{"compound": "strontium lead sulfide (Sr2PbS4)", "space_group": "P2_1/m", "method": "GGA-PBEsol", "remark": "doubtful", "mean electronic relative permittivity": 6.356, "long-wavelength refractive index (mean over directions)": 2.521}
{"compound": "SrBiBS4", "space_group": "C2/m", "method": "r²SCAN", "mean electronic relative permittivity": 6.135, "long-wavelength refractive index (mean over directions)": 2.477}
{"compound": "alpha-ZnP2", "space_group": "P43212", "system": "+3% biaxial strain in the (001) plane", "measured": "unstrained ZnP2 (P41212): refractive index = 3.115 (single crystal, at 632.8 nm, along c, 293 K)", "method": "r²SCAN+D3(BJ)", "mean electronic relative permittivity": 9.062, "long-wavelength refractive index (mean over directions)": 3.010}
{"compound": "lutetium niobium oxide (LuNbO4)", "space_group": "P4/nbm", "method": "r²SCAN", "mean electronic relative permittivity": 4.725, "long-wavelength refractive index (mean over directions)": 2.174, "birefringence (extraordinary less ordinary index)": 0.062}
{"compound": "silver gallium selenide (AgGaSe2)", "space_group": "P4_2/m", "measured": "AgGaSe2 (I-42d): electronic permittivity = 6.8 (298 K), size of the birefringence = 0.0328 (ne < no); AgGaSe2 (chalcopyrite, I-42d): refractive index = 2.57", "method": "GGA-PBEsol", "mean electronic relative permittivity": 5.346, "long-wavelength refractive index (mean over directions)": 2.312, "birefringence (extraordinary less ordinary index)": 0.282}
{"compound": "Cs2NbOF5", "space_group": "I4mm", "method": "GGA-PBEsol", "mean electronic relative permittivity": 2.280, "long-wavelength refractive index (mean over directions)": 1.510, "birefringence (extraordinary less ordinary index)": 0.040}
{"compound": "CsRb3Pb4Br12", "space_group": "Pm", "method": "GGA-PBEsol", "mean electronic relative permittivity": 4.128, "long-wavelength refractive index (mean over directions)": 2.032}
{"compound": "MgZnCuInS4", "space_group": "I-4", "method": "r²SCAN", "mean electronic relative permittivity": 5.954, "long-wavelength refractive index (mean over directions)": 2.440}